Calculated properties

1. Ag$_2$Mg$_2$Ca in I4/mmm, (100)-plane biaxial strain: +2%: r2SCAN lattice parameter c 12.81 angstrom, density 4.305 g/cm^3, ⟨d$_{NN}$⟩ 2.887 angstrom, shortest Ag–neighbor distance in the first coordination shell 2.738 angstrom, longest Ag bond length in the first coordination shell 2.824 angstrom
2. FeScO$_3$ in Amm2: LAK (remark: not the ground state) highest spin moment of any atom 4.120 μB [experiment: FeScO3 (R3c): ordered moment = 3.71 μB (for Fe, 5 K, neutron powder diffraction)]
3. Hg8Se5Te3 in P3m1: PET-OMAD-S (machine-learned potential) heat of formation -0.16 eV/atom
4. VNb$_2$HfC$_4$ in I4/mmm: PBEsol softest optical mode frequency at q = 0 (negative if unstable) 152.7 cm-1
5. SnPb$_3$Se$_3$Te in R3m: r2SCAN lattice constant a 4.401 angstrom, lattice parameter c 43.29 angstrom, density 7.578 g/cm^3, ⟨d$_{NN}$⟩ 3.055 angstrom, shortest Pb–neighbor distance in the first coordination shell 3.035 angstrom, longest Pb bond length in the first coordination shell 3.291 angstrom
6. GaInFeMn in Pmmm: PBEsol magnetic moment per atom 1.15 μ_B/atom
7. MgGeN$_2$ in R$\bar{3}$m: TASK hole eff. mass (directional harmonic avg.) 0.697 mₑ
8. HgO in R3m: PBEsol (remark: without LO-TO splitting) highest-frequency Γ mode without LO–TO splitting 298 cm-1
9. NiRh$_2$Hf in P4/mmm: LDA density of states within about 0.2 eV of the Fermi energy 0.992 states/eV per atom, Fermi velocity averaged over the Fermi surface 3.265 10⁵ m/s
10. Ta$_2$NaCsO$_6$ in Fm$\bar{3}$m: LDA heat of formation -2.95 eV/atom
11. Cu$_2$Al$_3$ in I4/mmm, at 4 gigapascals: r2SCAN density of states within about 0.2 eV of the Fermi energy 0.319 states/eV per atom
12. SnAu$_2$Ni$_2$Ag in Imm2: r2SCAN heat of formation 0.12 eV/atom
13. ZnCuAgSiTe$_4$ in I$\bar{4}$: HISS computed energy gap 1.81 eV
14. Ga3AlP2Sb2 in Pmm2: optPBE-vdW Voigt–Reuss–Hill shear modulus 35.70 GPa, E$_{VRH}$ 88.44 GPa, ν (Hill average) 0.239, Vickers hardness (empirical model) 5.391 GPa, longitudinal sound speed in the polycrystalline material 4.851 km/s, transverse elastic wave velocity in the polycrystal 2.842 km/s
15. PbCaSeO$_6$ in P312: PBEsol Voigt–Reuss–Hill shear modulus 44.06 GPa, E$_{VRH}$ 114.8 GPa, single-crystal elastic constant C11 214.1 GPa, single-crystal elastic constant C12 116.4 GPa, single-crystal elastic constant C13 48.47 GPa
16. Ni$_5$Pt in P$\bar{6}$m2, (0001)-plane biaxial strain: -0.75%: LDA average volume per atom 11.1 A^3/atom
17. CsNaPdH2 in I4mm: r2SCAN+D3(BJ)-ATM softest optical mode frequency at q = 0 (negative if unstable) -27.97 cm-1
18. Li6YLuAs4 in C2/m: HSE06 (remark: without LO-TO splitting) highest-frequency Γ mode without LO–TO splitting 468 cm-1
19. Sc$_4$Se$_3$STe$_2$ in C2, (010)-plane biaxial strain: +2%: r2SCAN (remark: without LO-TO splitting) highest-frequency Γ mode without LO–TO splitting 286 cm-1
20. VW$_3$C$_4$ in Cmm2: PBEsol average volume per atom 10.0 A^3/atom
21. InCoNiSc in F$\bar{4}$3m, same cell size and shape as ScIrCoIn: PBEsol (remark: without LO-TO splitting) highest-frequency Γ mode without LO–TO splitting 231 cm-1
22. Sc$_2$CuAgS$_4$ in I$\bar{4}$2m: SOGGA11 electron band mass 2.33 mₑ
23. Hf3S5Se in Cm: HSE06+D3(BJ) computed energy gap 1.42 eV [experiment: Hf3S5Se (alloy, P-3m1): band gap = 1.73 eV (300 K, optical absorption edge)]
24. MoTa$_5$N$_6$ in Imm2: vdW-DF3-opt2 (remark: doubtful: it includes the strain energy of another functional's geometry) heat of formation -1.26 eV/atom